Simulation summary

[HSEsol] GeZrO₃ (Pm-3m): calculated minimum direct band gap = 2.785 eV, median ħω of optical transitions = 5.559 eV
[HSE06+D3] C10H7F2N3O (P-1), at 1 GPa: calculated minimum direct band gap = 4.298 eV
[DSH] Cs₃NaAu₂Sb₂ (Pm): calculated minimum direct band gap = 1.709 eV
[HSE06+D3(BJ)] C₄H₆ (C2/m), -1.5% isotropic strain within the (001) plane: calculated minimum direct band gap = 6.228 eV
[HLE16] SnC₂N₂Se₂ (P-1): calculated minimum direct band gap = 2.748 eV
[DD-RSH-CAM] ZnS (I4/m): calculated minimum direct band gap = 4.108 eV [experimental value: ZnS (cubic, F-43m): band gap 3.68 eV (298 K)]
[r2SCAN meta-GGA] ordered In₀.₇₅Ga₀.₂₅P (Amm2), (001) biaxial strain, ε∥ = +2.25%, ε⊥ = 0: calculated minimum direct band gap = 0.734 eV [experimental value: In0.75Ga0.25P (P63mc): band gap 1.6 eV (nanostructure, 10 K, photoluminescence assigned to band-to-band emission)]
[HSE06+D3(BJ)] Hf₂Pt₃S₅Se₅ (P3m1): calculated minimum direct band gap = 1.208 eV
[r2SCAN meta-GGA] AlB₃N₄ (R3m): calculated minimum direct band gap = 4.685 eV
[RS-DDH] C₂₆H₁₀F₄S₄ (P2₁/c), 2 GPa: calculated minimum direct band gap = 3.319 eV
[evGW0@r²SCAN] AlPS2Se2 (P1): calculated minimum direct band gap = 3.640 eV
[r2SCAN meta-GGA] Fe₃AlInSi₃ (P-1), -2% isotropic strain within the (001) plane: calculated minimum direct band gap = 0.316 eV
[r2SCAN meta-GGA] HfTi₂O₆ (C2/m): calculated minimum direct band gap = 3.643 eV
[r2SCAN meta-GGA] Zn₂Cd₂SSe₃ (P-42₁m), cell parameters taken from Mg₂Zn₂SSe₃: calculated minimum direct band gap = 1.613 eV
[HSE06+D3] C₄O₂S₄ (P2₁/c), 1 GPa: calculated minimum direct band gap = 3.526 eV, directionally averaged hole effective mass (harmonic mean) = 3.224 mₑ
[GW (G0W0@HSE06)] KTlO (C2/m): calculated minimum direct band gap = 3.059 eV
[DFT (PBEsol)] Ca4MgCdP2As2 (Cm), +1% biaxial strain in the (001) plane: calculated minimum direct band gap = 1.366 eV
[DFT (PBEsol)] Rb₄Mg₂SnSi (Amm2) (remark: doubtful: the gap is so narrow that the bands may be crossed or inverted): calculated minimum direct band gap = 0.302 eV
[HSE06 hybrid DFT] NaPbCoH6 (F-43m): calculated minimum direct band gap = 3.025 eV
[revM11] C₂H₆Cl₅SeTa (Cmc2₁), 2 GPa: calculated minimum direct band gap = 8.514 eV
[DFT (PBEsol)] wurtzite-derived Mg₂PN₃: calculated minimum direct band gap = 4.334 eV
[HSE03] KLiCrO₄ (I-4): calculated minimum direct band gap = 4.376 eV
[HSE06 hybrid DFT] Mg₃Sn₄GeO₈ (Pm), 6 GPa: calculated minimum direct band gap = 0.998 eV
[HSE06+D3] AsCl₅ (arsenic pentachloride) (P6₃/mmc): calculated minimum direct band gap = 2.735 eV
[B1WC] Ag₄HgGe₂O₇ (Cc): calculated minimum direct band gap = 1.123 eV
[HSE06 hybrid DFT] NaRbLa₂O₄ (P-6m2): calculated minimum direct band gap = 5.289 eV
[PBE0] ordered Cs₁.₅Na₁.₅As (P3m1): calculated minimum direct band gap = 0.899 eV
[GLLB-SC] Sr₂YBiO₂Te₃ (Cm): calculated minimum direct band gap = 3.283 eV
[r²SCAN+rVV10] CdGeIn2O5 (P3m1), on the lattice of CdGeGa2O5: calculated minimum direct band gap = 1.517 eV
[r²SCAN+D3(BJ)] PbH₃Br (Cmc2₁), 5 GPa: calculated minimum direct band gap = 3.256 eV
[MN12-SX] C₆H₈O₄ (P-1): calculated minimum direct band gap = 4.870 eV
[evGW0@PBEsol] SnBr₂ (tin(II) bromide) (Pnma): calculated minimum direct band gap = 3.587 eV [experimental value: band gap 3.4 eV (powder, 300 K, diffuse reflectance)]